Computed values

Ag₂Ga₂S₃Te in No. 5, under biaxial strain of +1.5% in the (010) plane
functional: PET-OMat-S (machine-learned potential)
ΔE vs. the undeformed cell: 1.999 meV per atom
average in-plane normal stress (+ tensile, − compressive): 0.862 GPa

Ca₃CuAg₂ in No. 123
functional: r2SCAN
basal-plane ρ_e-ph at 300 K: 13.06 uOhm cm
phonon contribution to the c-axis resistivity at 300 K: 12.57 uOhm cm
λ_ep: 0.413
electron MFP at 300 K: 8.213 nm

Pd₇Te in No. 225
functional: GFN1-xTB (tight binding)
elastic constant C11: 165.2 GPa
elastic constant C12: 166.3 GPa
elastic constant C44: 24.83 GPa

Ca₅Se₄Te in No. 71
functional: PBEsol
remark: without LO-TO splitting
ω_max(Γ): 239 1/cm

A15 triniobium germanide, +0.75% uniaxial deformation along [110]
functional: PBEsol
cell volume per atom: 16.7 A^3/atom
observed: unstrained Nb3Ge (Pm-3n): volume 17.25 Å³/atom (diffraction)

NbRuMo in No. 156
functional: SevenNet-l3i5 (machine-learned potential)
shear modulus (VRH average): 43.22 GPa
VRH Young's modulus: 120.8 GPa
elastic constant C11: 313.2 GPa
elastic constant C12: 193.0 GPa
elastic constant C13: 125.2 GPa
elastic constant C33: 275.8 GPa

GaAl₂N₃ in No. 156
functional: MS-PBEl
cell volume per atom: 10.9 A^3/atom

CsKWO2F4 in Cm, +3% biaxial strain in the (001) plane
functional: r2SCAN
lattice parameter a: 11.24 Å
cell parameter along the b axis: 6.144 Å
D_calc: 4.533 g/cm³
nearest-neighbor distance averaged over all atoms: 2.106 Å
maximum distance from O to its first-shell neighbors: 1.801 Å

RbBa₂SbO in No. 123
functional: PBEsol
shear modulus (VRH average): 24.72 GPa
VRH Young's modulus: 61.20 GPa
elastic constant C11: 72.03 GPa
elastic constant C12: 32.08 GPa
elastic constant C13: 15.27 GPa
elastic constant C33: 80.97 GPa

Au₃Zn in No. 187
functional: optB88-vdW
bulk elastic modulus: 154 GPa

MoTaSnSe₆ in No. 156
functional: rVV10
lowest optical-branch frequency at the BZ center (negative for an imaginary mode): 20.16 1/cm

MoRh3Ga2 in P4/mmm
functional: PBEsol
cell volume per atom: 13.7 A^3/atom